Benchmark for C6H6AgNO4 (P21/c)

Volume. Calculations give 9.43 Å³/atom with r²SCAN+rVV10. Measurements give 9.99 Å³/atom (296 K, diffraction).